Experiment gives HfSi (Pnma) a formation enthalpy of -34 kcal/mol (298 K, listed as formation energy). FeB-type hafnium monosilicide (Pnma) was studied in r²SCAN, where its E_f equals -0.9 eV atom⁻¹. Experiment gives FeCr2O4 (Fd-3m) a formation enthalpy of -1450 kJ/mol (298 K, thermochemical tables). spinel iron chromite was studied in PBE+D3 (remark: D3 may have made this false), where its E_f equals -1.7 eV atom⁻¹. In the lab, Tl2SeO4 (Pnma) shows a formation enthalpy of -151 kcal/mol (298 K). Within revPBE+D3, thallium selenate (Pnma) (remark: D3 may have made this false) is found to have an E_f of -0.9 eV atom⁻¹. Experimentally, CdSb (Pbca) has a formation enthalpy of -15.1 kJ/mol (298 K). Within r²SCAN, cadmium antimonide (Pbca) is found to have an E_f of -0.1 eV atom⁻¹. Pb7O4(BO3)Br3 (C2/c) was studied in HSE06, corrected for spin-orbit coupling, where its E_f equals -1.2 eV atom⁻¹. L12 YbIn3 was studied in HSE, where its E_f equals -0.4 eV atom⁻¹. As measured, Cr7C3 (Pnma) has a formation enthalpy of -149.2 kJ/mol (298 K, adiabatic oxygen combustion calorimetry). heptachromium tricarbide (Pnma) was studied in revPBE+D3, where its E_f equals -0.2 eV atom⁻¹. When UO3 (P21) is measured, the formation enthalpy is -1220 kJ/mol (β). Within optB86b-vdW, β-uranium trioxide (P2_1) is found to have an E_f of -3.1 eV atom⁻¹. As measured, BeS (F-43m) has a formation enthalpy of -56.1 kcal/mol (298 K). B3 beryllium sulfide was studied in BLYP, where its E_f equals -1.2 eV atom⁻¹. As measured, Na2SO3 (P-3) has a formation enthalpy of -1100.8 kJ/mol (298 K). Within r2SCAN0, Na2SO3 (P-3) is found to have an E_f of -1.8 eV atom⁻¹. Within r2SCAN+rVV10, Mg3(BO3)2 (Pnnm) is found to have an E_f of -2.9 eV atom⁻¹. potassium magnesium carbonate (R-3m) was studied in vdW-DF2, where its E_f equals -2.1 eV atom⁻¹. CsPbI2Br (Pnma) was studied in BLYP, where its E_f equals -1.2 eV atom⁻¹. As measured, TlSe (I4/mcm) has a formation enthalpy of -61.1 kJ/mol (tetragonal, 298 K). tetragonal thallium monoselenide (I4/mcm) was studied in LAK, where its E_f equals -0.3 eV atom⁻¹. C15 LuRh2 (Fd-3m) was studied in BLYP, where its E_f equals -0.8 eV atom⁻¹. Experimentally, Pt5Se4 (P21/c) has a formation enthalpy of -63.4 kcal/mol, or -0.305 eV/atom (298 K). Within HSEsol, Pt5Se4 (P2_1/c) is found to have an E_f of -0.5 eV atom⁻¹.